{"compound": "hexagonal CsNiBr3", "space_group": "P6_3/mmc", "method": "HSE06 hybrid DFT", "cell volume per atom [Å^3/atom]": 32.3, "lab value": "volume = 29.66 Å³/atom (100 K, diffraction)"}
{"compound": "rhombohedral CdAlSbS(11-20) surface", "space_group": "R3m", "system": "film thickness 4.3 Å", "method": "PBEsol+D3(BJ)", "calculated lowest direct bandgap [eV]": 2.334}